Calculated properties

formula, space group, system, experiment, functional, remark, result
Cl12Cs4GaNb, R-3m, -, -, HSE03, -, calculated lowest direct band-gap energy E_dir 1.551 eV
ordered Mg0.5Cd0.5Se, R3m, biaxially strained by -0.5% in the (10-10) plane, -, DFT (r2SCAN), -, static ε_r 8.1
BiFeO2S, P4mm, [110] axis strained uniaxially by +4.5%, -, DFT (PBE), -, largest on-site spin moment 3.431 μB; ΔE vs. the undeformed cell 16.54 meV/atom; uniaxial tensile stress (negative in compression) 7.007 GPa
Ti3CoSi3Ge, Pm, -, -, DFT (r2SCAN), -, DOS within ~0.2 eV of E_F 0.545 states/eV per atom
SbTe2, P-3m1, on the lattice of NiTe2, -, rev-vdW-DF2, -, mean NN distance 2.801 Å; ⟨d⟩ from the Sb site to its 6 NNs 2.801 Å
CHfN4Zr4, R-3m, [0001] axis strained uniaxially by +3%, -, DFT-LDA, -, DOS within ~0.2 eV of E_F 0.290 states/eV per atom; ΔE vs. the undeformed cell 11.15 meV/atom; uniaxial tensile stress (negative in compression) 10.49 GPa
O5SnW, Pmn21, -, -, PBE0@PBE, -, calculated lowest direct band-gap energy E_dir 3.662 eV
AuCr4InS8, F-43m, FM ordering, -, DFT (r2SCAN), -, largest on-site spin moment 2.720 μB
NbS4V, -, "nanosheet, uniaxially strained by +2% along a shortest lattice vector", -, DFT-LDA, -, net magnetic moment μ 0.00 Bohr magnetons per atom
MoZr2Se6, C2/m, -, -, HSEsol, not the ground state, largest on-site spin moment 1.547 μB
Cr2NaO8Rh3, R3m, -, -, PBE+U, -, net magnetic moment μ 0.00 Bohr magnetons per atom
Al2GaN3, P3m1, "ordered, space group P3m1, 17% unlike pairs", "Al2GaN3 (alloy, P63mc): band gap = 4.87 eV (film, optical transmittance and reflectance)", PBEsol+D3(BJ), -, calculated lowest direct band-gap energy E_dir 3.010 eV